Experiment gives CdTe (P63mc) a band gap of 1.47 eV (film, UV-Vis absorption). At the PBEsol level, wurtzite cadmium(II) telluride (space group P63mc, No. 186) (at 1 GPa) shows a computed E_g (direct) of 0.727 eV. According to GLLB-SC, BiGaO3 (space group R3c) (-1.5% biaxial strain in the (0001) plane) has a computed E_g (direct) of 5.355 eV. At the PBE level, a sheet of GaS shows a computed E_g (direct) of 2.304 eV. When unstrained GeSe2 (P21/c) is measured, the band gap is 2.5 eV (crystalline). At the HSE06 level, tetragonal germanium(IV) selenide (space group P42/nmc, No. 137) (on the lattice of GeS2) shows a computed E_g (direct) of 1.436 eV. At the r2SCAN level, a freestanding sheet of ordered W0.5Mo0.5O3 (+1.5% biaxial strain in its plane) shows a computed E_g (direct) of 2.992 eV. At the HSEsol level, monoclinic YInGa2N4 (space group Cm, No. 8) shows a computed E_g (direct) of 1.763 eV. At the PBE level, InAlSb2 (space group P-4m2) shows a computed E_g (direct) of 0.317 eV. At the PBE level, InAlPAs (space group Pmm2) (+0.5% uniaxial strain along [001]) shows a computed E_g (direct) of 1.071 eV.